First-principles data

Calculations on TiTaCo<sub>2</sub> [P4/mmm, no. 123] with PET-OMat-S (machine-learned potential) yield a stiffness matrix element C44 of 70.63 GPa, a Poisson's ratio (Voigt–Reuss–Hill average) of 0.354, a longitudinal wave velocity of the polycrystalline aggregate of 5.055 km s⁻¹, a S-wave velocity of the polycrystalline material of 2.401 km s⁻¹ and a Debye temperature (elastic) of 337.4 K.
Experimentally, MgZn2O3 (alloy, P63mc) has a band gap of 3.99 eV (film, optical transmission). With LDA+U, we obtain for MgZn<sub>2</sub>O<sub>3</sub> [Cmc2<sub>1</sub>, no. 36] a computed smallest direct gap of 2.221 eV.
Calculations on ordered Sc<sub>0.75</sub>In<sub>0.25</sub>N [R-3m, no. 166] (at 10 GPa) with PET-OMAD-S (machine-learned potential) yield a mean atomic volume of 11.0 Å³/atom.
With PET-MAD-S 1.6 (machine-learned potential), we obtain for ordered Hf<sub>0.5</sub>Zr<sub>0.25</sub>Ti<sub>0.25</sub>O<sub>2</sub> [P-4m2, no. 115] a mean atomic volume of 10.9 Å³/atom.
Calculations on ordered MgSn<sub>0.5</sub>Ge<sub>0.5</sub>O<sub>3</sub> [R3, no. 146] with DFT (LDA) yield an E<sub>f</sub> of -2.52 eV atom⁻¹.
Calculations on PbHgSSe [P4/mmm, no. 123] with DFT-PBEsol (remark: without LO-TO splitting) yield a highest-frequency Γ mode without LO–TO splitting of 169 cm⁻¹.
With MACE-MPA-0 (machine-learned potential), we obtain for CsKCdSe<sub>2</sub> [P-4m2, no. 115] (on the lattice of CsKMgSe2) a bulk elastic modulus of 26 GPa.
Calculations on Sc<sub>2</sub>InN<sub>3</sub> [C2/m, no. 12] with DFT-PBEsol yield a shortest Sc–X distance (X in the first shell) of 2.215 Å and a longest Sc–neighbour distance in the first coordination sphere of 2.289 Å.
Calculations on CePdGa<sub>6</sub> [P4/mmm, no. 123] (-2% biaxial strain in the (100) plane) with SevenNet-0 (machine-learned potential) yield a ΔE vs. the undeformed cell of 3.823 meV/atom and an average in-plane stress (tensile positive) of -1.687 GPa.
Experiment gives unstrained ZrS2 (P-3m1) an electronic permittivity of 9.23 (in the basal plane, infrared reflectivity) and a refractive index of 1.74 (at 589 nm, least principal value). Calculations on ZrS<sub>2</sub> [Pca2<sub>1</sub>, no. 29] (-0.75% uniaxial strain along [100]) with DFT-PBEsol (remark: doubtful) yield an average electronic part of the relative permittivity of 13.46 and a direction-averaged n(0) of 3.669.
With PBE+D3(BJ), we obtain for 1T-TiTe2 [P-3m1] a density of states N(E) averaged over approximately E<sub>F</sub> ± 0.2 eV of 0.473 states/eV per atom and an average v<sub>F</sub> of 4.579 10⁵ m/s.
Calculations on CaCdZnS<sub>3</sub> [P3m1, no. 156] with DFT-PBE yield a stiffness matrix element C13 of 34.59 GPa, a stiffness matrix element C33 of 91.66 GPa, a stiffness matrix element C44 of 0.59 GPa and a Poisson's ratio (Voigt–Reuss–Hill average) of 0.439.
In experiments on CaGaGeH (P3m1), the volume is 17.90 Å³/atom (diffraction). With PBE+D3, we obtain for CaGaGeH [P3m1, no. 156] a mean atomic volume of 17.5 Å³/atom.
With DFT-r2SCAN, we obtain for ordered Cd<sub>0.25</sub>Zn<sub>0.75</sub>Se<sub>0.25</sub>Te<sub>0.75</sub> [P3m1, no. 156] a bulk elastic modulus of 49 GPa.
Calculations on ordered Ge<sub>0.25</sub>Si<sub>0.75</sub>O<sub>2</sub> [Cmmm, no. 65] (+1.6% biaxial strain in the (001) plane) with rev-vdW-DF2 yield a hole eff. mass (directional harmonic avg.) of 1.391 m₀.
Calculations on FePt<sub>2</sub>Ni<sub>4</sub> [R-3m, no. 166] (-0.8% biaxial strain in the (0001) plane) with EAM (force field) yield a ΔE vs. the undeformed cell of 1.712 meV/atom and an average in-plane stress (tensile positive) of -2.852 GPa.
With MEAM (force field), we obtain for MnFeNi<sub>2</sub> [Pmmm, no. 47] (-2.4% uniaxial strain along [001]) a ΔE vs. the undeformed cell of 4.392 meV/atom and a stress along the uniaxial loading direction (positive for tension) of -5.250 GPa.
With DFT-PBE, we obtain for L12 MnPt<sub>3</sub> [Pm-3m, no. 221] (remark: doubtful) a bulk elastic modulus of 218 GPa.
Calculations on BaCdC<sub>2</sub>O<sub>6</sub> [R-3m, no. 166] with DFT-PBEsol yield a mean atomic volume of 13.5 Å³/atom.
With PBE+rVV10L, we obtain for MnFeB8 [C2/m] a magnetic moment of 0.05 Bohr magnetons per atom.
With PET-OMAD-S (machine-learned potential), we obtain for SiC [P6<sub>3</sub>/mmc, no. 194] a ΔE relative to R3m of 725.2 meV/atom.
Calculations on ordered Sn<sub>0.25</sub>Ge<sub>0.75</sub>Se [C2/m, no. 12] (-0.5% biaxial strain in the (001) plane) with DFT-r2SCAN yield a mean atomic volume of 23.4 Å³/atom.
Calculations on LaBiAl2O6 [I-42m] (+1.5% biaxial strain in the (001) plane) with DFT-PBE yield a computed bandgap energy of 2.49 eV.
With DFT-PBE, we obtain for Co<sub>2</sub>NiCu [Cm, no. 8] a magnetic moment of 0.93 Bohr magnetons per atom.